First-principles data

Ca₃Cu₄Zn₂ in C2/m | DFT (r2SCAN) | field gradient Vzz (Zn) 2.46 ×10²¹ V/m² | field gradient's asymmetry (Zn) 0.44 | quadrupole coupling size (Zn) 7.25 MHz | highest NQR line (Zn) 2.10 MHz
Ag₃ZnIn in P-1 | DFT (r2SCAN) | field gradient Vzz (Zn) 2.79 ×10²¹ V/m² | field gradient's asymmetry (Zn) 0.33 | quadrupole coupling size (Zn) 8.24 MHz | highest NQR line (Zn) 2.42 MHz | field gradient Vzz (In) -4.22 ×10²¹ V/m² | field gradient's asymmetry (In) 0.86
YMo₂Fe₅Co₅ in P-1 | DFT (r2SCAN) | field gradient Vzz (Y) 0.86 ×10²¹ V/m² | field gradient's asymmetry (Y) 0.74 | field gradient Vzz (Mo) -5.54 ×10²¹ V/m² | field gradient's asymmetry (Mo) 0.75 | quadrupole coupling size (Mo) 2.95 MHz | highest NQR line (Mo) 0.813 MHz
FeCo3Si4 in R3 | DFT (r2SCAN) | field gradient Vzz (Fe) 2.34 ×10²¹ V/m² | field gradient's asymmetry (Fe) 0.00 | field gradient Vzz (Co) -2.84 ×10²¹ V/m² | field gradient's asymmetry (Co) 0.99 | quadrupole coupling size (Co) 28.8 MHz | highest NQR line (Co) 5.53 MHz
Ti5In4 in I4/mmm | DFT (r2SCAN) | field gradient Vzz (In) -7.82 ×10²¹ V/m² | field gradient's asymmetry (In) 0.04 | quadrupole coupling size (In) 146 MHz | highest NQR line (In) 24.3 MHz
portlandite calcium hydroxide | r2SCAN+rVV10 | field gradient Vzz (Ca) 2.30 ×10²¹ V/m² | field gradient's asymmetry (Ca) 0.00 | quadrupole coupling size (Ca) 2.27 MHz | highest NQR line (Ca) 0.487 MHz | field gradient Vzz (O) 12.8 ×10²¹ V/m² | field gradient's asymmetry (O) 0.00 [measured: quadrupole coupling = 2.56 MHz (for Ca, for ⁴³Ca, by solid-state nuclear magnetic resonance, on a powder)]
AgGe₅Te₆ in C2/m | r2SCAN+rVV10 | field gradient Vzz (Ag) -1.19 ×10²¹ V/m² | field gradient's asymmetry (Ag) 0.12
SrScRuO6 in P312 | DFT (r2SCAN) | field gradient Vzz (O) -4.56 ×10²¹ V/m² | field gradient's asymmetry (O) 0.76 | quadrupole coupling size (O) 2.82 MHz | highest NQR line (O) 0.777 MHz
Ni₅Te₄ in I4/m | DFT (r2SCAN) | field gradient Vzz (Te) -11.9 ×10²¹ V/m² | field gradient's asymmetry (Te) 0.13
PdZnInGa in I4mm | DFT (r2SCAN) | field gradient Vzz (Ga) -3.33 ×10²¹ V/m² | field gradient's asymmetry (Ga) 0.00 | quadrupole coupling size (Ga) 13.8 MHz | highest NQR line (Ga) 6.88 MHz
Tl₂Ag₂TeS₄ in C2/m | DFT (r2SCAN) | field gradient Vzz (Tl) -6.18 ×10²¹ V/m² | field gradient's asymmetry (Tl) 0.34 | field gradient Vzz (Ag) -2.56 ×10²¹ V/m² | field gradient's asymmetry (Ag) 0.57 | field gradient Vzz (Te) 6.77 ×10²¹ V/m² | field gradient's asymmetry (Te) 0.66
Cs2PdPoO6 in P-3m1 | DFT (r2SCAN) | field gradient Vzz (O) -14.4 ×10²¹ V/m² | field gradient's asymmetry (O) 0.33 | quadrupole coupling size (O) 8.89 MHz | highest NQR line (O) 2.61 MHz
Na2C2O4N8·3H2O in C2 | DFT (r2SCAN) | field gradient Vzz (Na) -0.62 ×10²¹ V/m² | field gradient's asymmetry (Na) 0.72 | quadrupole coupling size (Na) 1.57 MHz | highest NQR line (Na) 0.848 MHz | field gradient Vzz (C) 1.67 ×10²¹ V/m² | field gradient's asymmetry (C) 0.05
La₅YAu₆ in Immm | DFT (r2SCAN) | field gradient Vzz (Y) 1.32 ×10²¹ V/m² | field gradient's asymmetry (Y) 0.59
MnPd₇As₂ in I4/mmm | DFT (r2SCAN) | field gradient Vzz (Mn) -0.22 ×10²¹ V/m² | field gradient's asymmetry (Mn) 0.00 | quadrupole coupling size (Mn) 1.74 MHz | highest NQR line (Mn) 0.521 MHz | field gradient Vzz (As) -1.47 ×10²¹ V/m² | field gradient's asymmetry (As) 0.00
BaMg₂Zn₃ in Cmcm | DFT (r2SCAN) | field gradient Vzz (Ba) -3.19 ×10²¹ V/m² | field gradient's asymmetry (Ba) 0.58 | quadrupole coupling size (Ba) 18.2 MHz | highest NQR line (Ba) 9.59 MHz | field gradient Vzz (Mg) 0.28 ×10²¹ V/m² | field gradient's asymmetry (Mg) 0.75
NiPd5Zn4 in P4/mmm | DFT (r2SCAN) | field gradient Vzz (Ni) -8.93 ×10²¹ V/m² | field gradient's asymmetry (Ni) 0.00 | quadrupole coupling size (Ni) 35.0 MHz | highest NQR line (Ni) 17.5 MHz
Sr₃NiAs₂ in Pnma | r2SCAN+rVV10 | field gradient Vzz (Ni) 13.4 ×10²¹ V/m² | field gradient's asymmetry (Ni) 0.19 | quadrupole coupling size (Ni) 52.3 MHz | highest NQR line (Ni) 26.3 MHz
Ce4N2Te2Se in C2/m | r2SCAN+rVV10 | field gradient Vzz (N) -1.09 ×10²¹ V/m² | field gradient's asymmetry (N) 0.12 | quadrupole coupling size (N) 0.540 MHz | highest NQR line (N) 0.421 MHz | field gradient Vzz (Te) 1.06 ×10²¹ V/m² | field gradient's asymmetry (Te) 0.22
LiAc₂RuO₆ in C2/m | DFT (r2SCAN) | field gradient Vzz (Ru) 0.61 ×10²¹ V/m² | field gradient's asymmetry (Ru) 0.67 | quadrupole coupling size (Ru) 6.79 MHz | highest NQR line (Ru) 1.90 MHz
Ca6Mg3Al in P21/m | DFT (r2SCAN) | field gradient Vzz (Al) -0.54 ×10²¹ V/m² | field gradient's asymmetry (Al) 0.68 | quadrupole coupling size (Al) 1.92 MHz | highest NQR line (Al) 0.536 MHz
FrCoTaO₂F₄ in C2 | r2SCAN+U | field gradient Vzz (Co) 8.37 ×10²¹ V/m² | field gradient's asymmetry (Co) 0.88 | quadrupole coupling size (Co) 85.1 MHz | highest NQR line (Co) 16.7 MHz | field gradient Vzz (Ta) 31.8 ×10²¹ V/m² | field gradient's asymmetry (Ta) 0.78
Sr4PSe2 in Cmcm | r2SCAN+rVV10 | field gradient Vzz (P) 3.99 ×10²¹ V/m² | field gradient's asymmetry (P) 0.83 | field gradient Vzz (Se) 1.21 ×10²¹ V/m² | field gradient's asymmetry (Se) 0.27
RbMgMnBr5 in C2/c | r2SCAN+U+rVV10 | field gradient Vzz (Rb) 3.64 ×10²¹ V/m² | field gradient's asymmetry (Rb) 0.38 | quadrupole coupling size (Rb) 11.7 MHz | highest NQR line (Rb) 6.01 MHz | field gradient Vzz (Mg) -1.26 ×10²¹ V/m² | field gradient's asymmetry (Mg) 0.65
Y2(CN2)NCl in Cmmm | DFT (r2SCAN) | field gradient Vzz (C) -4.13 ×10²¹ V/m² | field gradient's asymmetry (C) 0.03 | field gradient Vzz (Cl) 1.71 ×10²¹ V/m² | field gradient's asymmetry (Cl) 0.44 | quadrupole coupling size (Cl) 3.38 MHz | highest NQR line (Cl) 1.74 MHz
Rb₃Ce₂AcTe₆ in C2/m | r2SCAN+rVV10 | field gradient Vzz (Ac) 6.73 ×10²¹ V/m² | field gradient's asymmetry (Ac) 0.03
BaCaCuSi₃ in Fmmm | DFT (r2SCAN) | field gradient Vzz (Ba) -4.17 ×10²¹ V/m² | field gradient's asymmetry (Ba) 0.93 | quadrupole coupling size (Ba) 23.8 MHz | highest NQR line (Ba) 13.5 MHz | field gradient Vzz (Ca) -0.63 ×10²¹ V/m² | field gradient's asymmetry (Ca) 0.27
TiRh₅Ga₄ in P4/mmm | DFT (r2SCAN) | field gradient Vzz (Ti) 0.13 ×10²¹ V/m² | field gradient's asymmetry (Ti) 0.00 | quadrupole coupling size (Ti) 0.792 MHz | highest NQR line (Ti) 0.170 MHz
La₂Pt₃AgAs₄ in P-4m2 | DFT (r2SCAN) | field gradient Vzz (La) 2.40 ×10²¹ V/m² | field gradient's asymmetry (La) 0.63 | quadrupole coupling size (La) 12.0 MHz | highest NQR line (La) 2.46 MHz | field gradient Vzz (Ag) 0.03 ×10²¹ V/m²
Sr3Ti2MoO9 in C2/m | r2SCAN+U | field gradient Vzz (Ti) -1.09 ×10²¹ V/m² | field gradient's asymmetry (Ti) 0.03 | quadrupole coupling size (Ti) 6.48 MHz | highest NQR line (Ti) 1.39 MHz | field gradient Vzz (Mo) -9.72 ×10²¹ V/m² | field gradient's asymmetry (Mo) 0.03
YNi₂RhGa₄ in R-3m | DFT (r2SCAN) | field gradient Vzz (Y) 1.96 ×10²¹ V/m² | field gradient's asymmetry (Y) 0.00 | field gradient Vzz (Ni) -0.58 ×10²¹ V/m² | field gradient's asymmetry (Ni) 0.00 | quadrupole coupling size (Ni) 2.27 MHz | highest NQR line (Ni) 1.14 MHz
Sr₆Ga₂N in P2₁/c | DFT (r2SCAN) | field gradient Vzz (Ga) -8.14 ×10²¹ V/m² | field gradient's asymmetry (Ga) 0.16 | quadrupole coupling size (Ga) 33.6 MHz | highest NQR line (Ga) 16.9 MHz | field gradient Vzz (N) -0.47 ×10²¹ V/m² | field gradient's asymmetry (N) 0.90